Calculations on Pd3Rb2Se4 [#69] (lattice fixed to that of Cs2Pd3Se4) with r²SCAN yield a lowest optical phonon at the zone centre (negative if imaginary) of 37.91 cm⁻¹. With r²SCAN, we obtain for ZnGaNi2 [#194] a volume of 12.7 Å³ per atom. With r²SCAN, we obtain for PbZr4Y4Sb3 [#107] an energy of formation of -0.87 eV per atom. Calculations on Ca5SrO6 [#12] with r²SCAN (remark: without LO-TO splitting) yield a top optical phonon of 479 cm⁻¹. With LDA, we obtain for Sr2ScTaO6 [R-3] a calculated band gap of 3.38 eV. Calculations on La2Na2Se3S [#8] with GGA-PBEsol yield a transverse speed of sound in a polycrystal of 2.181 km/s and an elastic Debye temperature of 240.5 K. Calculations on Au2GeO3 [#9] with r²SCAN yield a mean electron mass of 0.58 electron masses. Calculations on GaSc2Y3N6 [#156] with LDA (VWN) yield a calculated band gap of 0.22 eV. With SOGGA, we obtain for Ga2W5Hf [#115] a volume of 15.6 Å³ per atom. Calculations on CuNaSe [#63] (pressure: 6 GPa) with MGGAC yield a calculated smallest direct gap of 2.349 eV. With r²SCAN, we obtain for CuPdMgGe [#216] an energy of formation of -0.31 eV per atom. Calculations on AgCuAu [#156] with GGA-PBEsol yield a density of states within about 0.2 eV of the Fermi level of 0.278 states/eV per atom, an elastic constant C11 of 219.5 GPa, an elastic constant C12 of 123.0 GPa, an elastic constant C13 of 94.98 GPa, an elastic constant C33 of 251.3 GPa and an elastic constant C44 of 27.04 GPa. Calculations on InNiRhZr [#216] with HSE06 yield a lowest optical phonon at the zone centre (negative if imaginary) of 102.2 cm⁻¹. With GGA-PBEsol, we obtain for CrLu2O6 [#121] an energy of formation of -2.81 eV per atom. With GGA-PBEsol, we obtain for Al3As2Sb [#44] (+4.5% equibiaxial strain in (010)) an energy relative to the unstrained cell of 39.46 meV/atom and a mean in-plane stress, positive in tension of 5.400 GPa. Calculations on SnGa2Zn2 [#164] (lattice fixed to that of Au2Ga2Sn) with r²SCAN yield a mean distance to the nearest neighbour of 2.687 Å and a mean distance from the Zn site to its 7 nearest neighbours of 2.751 Å. Calculations on Cd2Ir3Zr2 [#166] (uniaxial ε_[1-100] = +2.4%, ε_⊥ = 0) with r²SCAN (remark: without LO-TO splitting) yield a top optical phonon of 195 cm⁻¹. Calculations on magnesium cyanamide (MgCN2) [#122] with HSE06 yield a calculated band gap of 5.46 eV. Calculations on L12 Rh3Zr [#221] with PET-OMAD-S (machine-learned potential) yield a volume of 14.8 Å³ per atom. In the lab, it shows a volume of 15.14 Å³/atom (diffraction). With r²SCAN, we obtain for InCuAu4 [#156] a resistivity times mean free path, ρλ (along c) of 13.42 10⁻¹⁶ Ω m². Calculations on L12 Pt3Cr [#221] (-1.5% equibiaxial strain in (001)) with r2SCAN+SOC yield a calculated band gap of 0.00 eV. With GGA-PBEsol, we obtain for Sn2Ir2Mg [#164] a lowest optical phonon at the zone centre (negative if imaginary) of 75.91 cm⁻¹, a resistivity from phonons at 300 K (in the basal plane) of 13.31 μΩ cm, a resistivity from phonons at 300 K (along c) of 19.94 μΩ cm, an electron-phonon coupling constant λ of 0.316 and an electrons' mean free path at 300 K of 9.533 nm. With TM, we obtain for NbZrAs2 [#186] (remark: doubtful: it includes the strain energy of another functional's geometry) an energy of formation of -0.87 eV per atom. Calculations on TaZrScO6 [#102] with SevenNet-l3i5 (machine-learned potential) yield a volume of 12.5 Å³ per atom.